{"formula": "C14H14Cl2HgN2O", "sg": "P-1", "case": "at 3 GPa", "xc": "HSE06+D3", "cell length a [Å]": 7.680, "cell length b [Å]": 9.034, "c lattice constant [Å]": 9.629, "density ρ [g/cm³]": 2.552, "average nearest-neighbor distance [Å]": 1.244, "shortest bond length from N to its first coordination sphere [Å]": 1.276, "lab value": "C14H14Cl2HgN2O (P-1): a = 7.972, b = 9.355, c = 10.602 Å (single crystal, 293 K, single-crystal X-ray diffraction, on the paper's own axes)"}
{"formula": "Fe2Pt3Al", "sg": "Cmmm", "case": "ferromagnetic", "xc": "GGA-PBEsol", "cell length a [Å]": 3.879, "cell length b [Å]": 11.65, "c lattice constant [Å]": 7.248, "density ρ [g/cm³]": 14.68, "average nearest-neighbor distance [Å]": 2.627}
{"formula": "RbCl2", "sg": "I4/mmm", "case": "+1.5% biaxial strain in the (110) plane", "xc": "HSE", "cell length a [Å]": 4.659, "c lattice constant [Å]": 22.00, "density ρ [g/cm³]": 2.175, "average nearest-neighbor distance [Å]": 2.753, "shortest bond length from Cl to its first coordination sphere [Å]": 2.043, "longest Cl–neighbour distance in the first coordination sphere [Å]": 2.941}
{"formula": "TiReS4", "sg": "P-3m1", "case": "at 4 GPa", "xc": "rev-vdW-DF2", "cell length a [Å]": 3.229, "c lattice constant [Å]": 22.64, "density ρ [g/cm³]": 5.885, "average nearest-neighbor distance [Å]": 2.396, "shortest bond length from Ti to its first coordination sphere [Å]": 2.387, "longest Ti–neighbour distance in the first coordination sphere [Å]": 2.418}
{"formula": "Ca3Ga2O6", "sg": "I4/mmm", "xc": "r²SCAN", "cell length a [Å]": 3.775, "c lattice constant [Å]": 19.03, "density ρ [g/cm³]": 4.355, "average nearest-neighbor distance [Å]": 2.008, "shortest bond length from O to its first coordination sphere [Å]": 1.860, "longest O–neighbour distance in the first coordination sphere [Å]": 1.928}
{"formula": "Zr3Ni4Ge4", "sg": "Immm", "case": "(001) biaxial strain, ε = +1.2%", "xc": "r²SCAN", "cell length a [Å]": 3.965, "cell length b [Å]": 6.578, "c lattice constant [Å]": 12.84, "density ρ [g/cm³]": 7.923, "average nearest-neighbor distance [Å]": 2.501, "shortest bond length from Ge to its first coordination sphere [Å]": 2.384}
{"formula": "Co2Ge", "sg": "Pnma", "case": "under uniaxial strain of -0.8% in the [010] direction", "xc": "GGA-PBEsol", "cell length a [Å]": 4.961, "cell length b [Å]": 3.740, "c lattice constant [Å]": 7.152, "density ρ [g/cm³]": 9.535, "average nearest-neighbor distance [Å]": 2.336, "shortest bond length from Ge to its first coordination sphere [Å]": 2.319, "lab value": "Co2Ge (orthorhombic Co2Si-type, Pnma): a = 5.02, b = 3.82, c = 7.26 Å (XRD, on the paper's own axes); unstrained Co2Ge (hexagonal, P63/mmc): density = 8.91 g/cm³ (theoretical)"}
{"formula": "Sr2RhCdN", "sg": "P4/mmm", "case": "+2% uniaxial strain along [001]", "xc": "r²SCAN", "cell length a [Å]": 5.434, "c lattice constant [Å]": 3.902, "density ρ [g/cm³]": 5.830, "average nearest-neighbor distance [Å]": 2.536, "shortest bond length from Rh to its first coordination sphere [Å]": 1.951, "longest Rh–neighbour distance in the first coordination sphere [Å]": 1.951}
{"formula": "rutile WO2", "xc": "GGA-PBEsol", "cell length a [Å]": 4.966, "c lattice constant [Å]": 2.678, "density ρ [g/cm³]": 10.85, "average nearest-neighbor distance [Å]": 1.968, "smallest separation between any tungsten atom and another atom [Å]": 1.968, "lab value": "WO2 (P21/c): density = 11.05 g/cm³"}
{"formula": "Ta2W3N5", "sg": "Amm2", "case": "(001) biaxial strain, ε = -1%", "xc": "r²SCAN", "cell length a [Å]": 2.859, "cell length b [Å]": 2.861, "c lattice constant [Å]": 25.26, "density ρ [g/cm³]": 15.81, "average nearest-neighbor distance [Å]": 2.190, "shortest bond length from N to its first coordination sphere [Å]": 2.181}
{"formula": "VZnGa", "sg": "P63/mmc", "case": "at 3 GPa", "xc": "GGA-PBEsol", "cell length a [Å]": 4.161, "c lattice constant [Å]": 5.418, "density ρ [g/cm³]": 7.607, "average nearest-neighbor distance [Å]": 2.504, "shortest bond length from Zn to its first coordination sphere [Å]": 2.402, "longest Zn–neighbour distance in the first coordination sphere [Å]": 2.758}
{"formula": "ZrIr7", "sg": "Fm-3m", "xc": "r²SCAN", "cell length a [Å]": 7.807, "density ρ [g/cm³]": 20.05, "average nearest-neighbor distance [Å]": 2.760}
{"formula": "Cu2ZnGeTe4", "sg": "I-42m", "case": "(110) biaxial strain, ε = -0.5%", "xc": "r²SCAN", "cell length a [Å]": 6.022, "c lattice constant [Å]": 11.93, "density ρ [g/cm³]": 5.956, "average nearest-neighbor distance [Å]": 2.573, "shortest bond length from Te to its first coordination sphere [Å]": 2.547, "longest Te–neighbour distance in the first coordination sphere [Å]": 2.666, "lab value": "unstrained Cu2ZnGeTe4 (I-42m): a = 5.954 Å (reported as stannite, Cu/Zn disorder likely, X-ray diffraction); unstrained Cu2ZnGeTe4 (stannite, I-42m): density = 6.067 g/cm³ (300 K, X-ray)"}
{"formula": "trirutile CuTa2O6", "case": "under uniaxial strain of -3% in the [110] direction", "xc": "r²SCAN", "cell length a [Å]": 4.711, "c lattice constant [Å]": 9.195, "density ρ [g/cm³]": 8.491, "average nearest-neighbor distance [Å]": 1.981, "shortest bond length from Cu to its first coordination sphere [Å]": 1.988, "longest Cu–neighbour distance in the first coordination sphere [Å]": 2.178}
{"formula": "Cu2HgSnSSe3", "sg": "Cm", "case": "-1% uniaxial strain along [001]", "xc": "r²SCAN", "cell length a [Å]": 8.204, "cell length b [Å]": 8.240, "c lattice constant [Å]": 6.910, "density ρ [g/cm³]": 6.251, "average nearest-neighbor distance [Å]": 2.397, "shortest bond length from Sn to its first coordination sphere [Å]": 2.465}
{"formula": "C10H4N2S2", "sg": "P-1", "case": "(010) biaxial strain, ε = -0.5%", "xc": "HSE06+D3", "cell length a [Å]": 3.861, "cell length b [Å]": 7.537, "c lattice constant [Å]": 8.102, "density ρ [g/cm³]": 1.553, "average nearest-neighbor distance [Å]": 1.235, "shortest bond length from N to its first coordination sphere [Å]": 1.158}
{"formula": "CO2", "sg": "P42/mnm", "xc": "HSE06+D3", "cell length a [Å]": 4.343, "density ρ [g/cm³]": 1.613, "average nearest-neighbor distance [Å]": 1.162, "shortest bond length from O to its first coordination sphere [Å]": 1.162, "longest O–neighbour distance in the first coordination sphere [Å]": 1.162, "lab value": "CO2 (solid, Pa-3): density = 1530 kg/m³ (194 K)"}
{"formula": "TaMo2Se2Te4", "sg": "P3m1", "xc": "r²SCAN+rVV10", "cell length a [Å]": 3.506, "c lattice constant [Å]": 21.27, "density ρ [g/cm³]": 7.635, "average nearest-neighbor distance [Å]": 2.679}
{"formula": "Hf2PdNi3Al2", "sg": "P3m1", "xc": "r²SCAN", "cell length a [Å]": 4.098, "c lattice constant [Å]": 8.156, "density ρ [g/cm³]": 9.708, "average nearest-neighbor distance [Å]": 2.503}
{"formula": "Ca2AlCrF10", "sg": "P-1", "case": "at 6 GPa", "xc": "HSE", "cell length a [Å]": 5.009, "cell length b [Å]": 5.410, "c lattice constant [Å]": 7.318, "density ρ [g/cm³]": 3.408, "average nearest-neighbor distance [Å]": 1.873}
{"formula": "Rb3RhH6", "sg": "Fm-3m", "case": "at 6 GPa", "xc": "HSE", "cell length a [Å]": 8.244, "density ρ [g/cm³]": 4.331, "average nearest-neighbor distance [Å]": 1.984, "shortest bond length from Rh to its first coordination sphere [Å]": 1.638, "longest Rh–neighbour distance in the first coordination sphere [Å]": 1.638, "volumetric strain [%]": -15.63}
{"formula": "Sc2BiS", "sg": "R-3m", "xc": "r²SCAN", "cell length a [Å]": 3.902, "c lattice constant [Å]": 19.97, "density ρ [g/cm³]": 6.262, "average nearest-neighbor distance [Å]": 2.731}
{"formula": "UFeS3", "sg": "Cmcm", "xc": "GGA-PBEsol", "cell length a [Å]": 3.629, "cell length b [Å]": 10.35, "c lattice constant [Å]": 8.433, "density ρ [g/cm³]": 8.177, "average nearest-neighbor distance [Å]": 2.364}
{"formula": "Ti6CO2", "sg": "P-31m", "xc": "r²SCAN", "cell length a [Å]": 5.183, "c lattice constant [Å]": 4.784, "density ρ [g/cm³]": 4.941, "average nearest-neighbor distance [Å]": 2.096}